Formula	Symmetry	System	Method	Remark	Calculated energy gap [eV]	measured
Ti5FeN6(010) surface	C2/m, monoclinic	8.9 Å thick layer	r2SCAN meta-GGA	not the ground state	0.00	-
YAuSi(11-20) surface	P63mc, hexagonal	6.4 Å thick layer	HISS+SOC	-	0.00	-
PdCu4	C2/m, monoclinic	-	HSE06 hybrid DFT	-	0.00	-
Ti5Se4	I4/m, tetragonal	-	BEEF-vdW	-	0.00	-
Ga3Al2N2P3	Cm	(010) surface, 5.3 Å film	r2SCAN meta-GGA	-	1.08	-
CaYRhGa(010) surface	Amm2, orthorhombic	8.1 Å thick layer	BEEF-vdW	-	0.00	-
Pt5PdCu6	P2/m	(001) surface, 6.5 Å film	DFT (PBEsol)	-	0.00	-
Hf5Ru4Ni(110) surface	P4/mmm, tetragonal	4.5 Å thick layer	r2SCAN+rVV10	-	0.00	-
V2Pd5Au	I4/mmm, tetragonal	-	HSEsol	not the ground state	0.00	-
GaAl4N5	I-4	(100) surface, 3.5 Å film	r2SCAN meta-GGA	-	0.90	-
Mo3Cr(110) surface	P4/mmm, tetragonal	6.5 Å thick layer	HSE06 hybrid DFT	-	0.00	-
BaZrF6	Cmme, orthorhombic	-	HSE03	-	8.52	-
KZrF5(001) surface	Immm, orthorhombic	4.6 Å thick layer	HSE06 hybrid DFT	-	8.03	-
PdTeSe	P21/m, monoclinic	-	HLE17	-	0.00	-
CdGa4Sb4Te	Cm, monoclinic	-	DFT (PBEsol)	-	0.00	CdGa4Sb4Te (alloy, F-43m): band gap 0.8 eV (300 K, handbook value)
ScHfIrPd(110) surface	F-43m, cubic	6.9 Å thick layer	HSE06 hybrid DFT	-	0.00	-